Computed values

Task: estimate the MACE-MPA-0 (machine-learned potential) result for AlB2-type yttrium diboride.
Answer: volume 11.9 Å³ per atom
In experiments on it, the volume is 11.98 Å³/atom (diffraction).

Task: estimate the DFT (r2SCAN) result for ordered Si$_{0.5}$Ge$_{0.5}$ (P$\bar{6}$m2, #187).
Answer: volume 21.4 Å³ per atom